Simulation summary

- Ga2NAs (100) surface [Pmn21], 7.1 Å thin film: PBEsol calculated smallest direct gap 1.410 eV
- chalcopyrite AgAlSe2: HSE06 calculated smallest direct gap 2.174 eV [observed: band gap 2.55 eV (chalcopyrite)]
- Bi2InSbTe6 [Pm], two-dimensional crystal, 1L: HSE06 calculated smallest direct gap 1.313 eV
- Ca2NI (11-20) surface [R-3m], 5.6 Å thin film: HSE06@PBE calculated smallest direct gap 1.633 eV
- beta-GaSe, two-dimensional crystal, 2 monolayers: HSE06 calculated smallest direct gap 2.422 eV [observed: bulk GaSe (P63/mmc): smallest direct gap 1.97 eV (powder, diffuse reflectance)]
- ZrSn3Se8 [P-3m1]: r²SCAN+D3(BJ) calculated smallest direct gap 0.500 eV
- orthorhombic InS (001) surface, 3.9 Å thin film: HSE06@PBE calculated smallest direct gap 2.220 eV [observed: bulk InS (orthorhombic, Pnnm): smallest direct gap 2.58 eV (single crystal, 10 K, optical absorption)]
- Sr2MgB2O6 (100) surface [C2/m], 4.0 Å thin film: HSE06@PBE calculated smallest direct gap 4.099 eV [observed: bulk Sr2MgB2O6 (C2/m): optical gap 7.21 eV (single crystal, UV cut-off edge in transmission)]